Calculated properties

Within r²SCANh+SOC, In<sub>4</sub>P<sub>2</sub>AsSb in P3m1, no. 156 (biaxial ε<sub>∥</sub> = -2%, (0001) plane) is found to have an atomic volume of 27.6 Å³ per atom.

AgCNS in C2/c (at 16 GPa) was studied in DFT (PBEsol), where its atomic volume equals 12.8 Å³ per atom. Experimentally, AgCNS (C2/c) at ambient pressure has a volume of 17.71 Å³/atom (diffraction).

Within GFN1-xTB (tight binding), Pd7Sn in Fm-3m is found to have a bulk elastic modulus of 167 GPa.

ScRh<sub>2</sub>PtB in P4/mmm, no. 123 was studied in DFT (PBEsol) (remark: without LO-TO splitting), where its highest optical phonon frequency at Γ equals 637 cm^-1.

Be<sub>2</sub>Zn<sub>2</sub>Se<sub>3</sub>Te in R3m, no. 160 was studied in HSE06 hybrid DFT, where its calculated band gap E<sub>g</sub> equals 1.90 eV.

VZnBr<sub>4</sub> in C2/m, no. 12 was studied in r²SCAN+rVV10 (remark: not the ground state), where its electron effective mass equals 0.60 m0.

Within HSE06 hybrid DFT, YLi<sub>5</sub>F<sub>8</sub> in I-4m2, no. 119 (remark: doubtful: two programs disagree under PBEsol) is found to have a calculated minimum direct band gap of 10.19 eV.

ScZrCoZn in P4mm, no. 99 was studied in HSE06 hybrid DFT (remark: without LO-TO splitting), where its highest optical phonon frequency at Γ equals 235 cm^-1.